DFT results

We ran SevenNet-l3i5 (machine-learned potential) on YGe2NbO8 in I-4, No. 82 (remark: without LO-TO splitting) and found that its highest zone-center phonon is 743 cm⁻¹.
We ran PET-MAD-S 1.6 (machine-learned potential) on SnHgSeTe in Pmm2, No. 25 (remark: without LO-TO splitting) and found that its highest zone-center phonon is 142 cm⁻¹.
We ran PET-OMAD-S (machine-learned potential) on Cs4TiSe4 in P-43m, No. 215 (remark: without LO-TO splitting) and found that its highest zone-center phonon is 326 cm⁻¹.
We ran SevenNet-0 (machine-learned potential) on In4GaAs2Bi3 in I-4m2 (remark: without LO-TO splitting) and found that its highest zone-center phonon is 205 cm⁻¹.
We ran PBE on aluminium antimonide (AlSb) (+1.6% uniaxial strain along [110], other dimensions held) (remark: without LO-TO splitting) and found that its highest zone-center phonon is 302 cm⁻¹. When unstrained AlSb (F-43m) is measured, the highest zone-centre phonon is 319 cm⁻¹ (infrared reststrahlen reflectivity).
We ran r2SCAN on BaZnF4 in Cmc21 (+1% uniaxial strain along [100], other dimensions held) (remark: without LO-TO splitting) and found that its highest zone-center phonon is 485 cm⁻¹.
When RuAl2 in Fddd is calculated with r2SCAN (remark: without LO-TO splitting), the highest zone-center phonon is 477 cm⁻¹.
When Cd2SeTe in P-4m2, No. 115 (-1.6% biaxial strain in the (001) plane) is calculated with PBE+SOC (remark: without LO-TO splitting), the highest zone-center phonon is 168 cm⁻¹.
We ran PET-OMAD-S (machine-learned potential) on magnesium tin nitride (MgSnN2) in R3m, No. 160 (at 2.5 GPa) (remark: without LO-TO splitting) and found that its highest zone-center phonon is 673 cm⁻¹.
When WGeO4 in Cmmm, No. 65 is calculated with PBEsol (remark: without LO-TO splitting), the highest zone-center phonon is 736 cm⁻¹.
We ran MACE-MPA-0 (machine-learned potential) on Ti2Ta2Ru5Al in Amm2, No. 38 (remark: without LO-TO splitting) and found that its highest zone-center phonon is 313 cm⁻¹.
When In3BN4 in P3m1, No. 156 is calculated with PBEsol (remark: without LO-TO splitting), the highest zone-center phonon is 1156 cm⁻¹.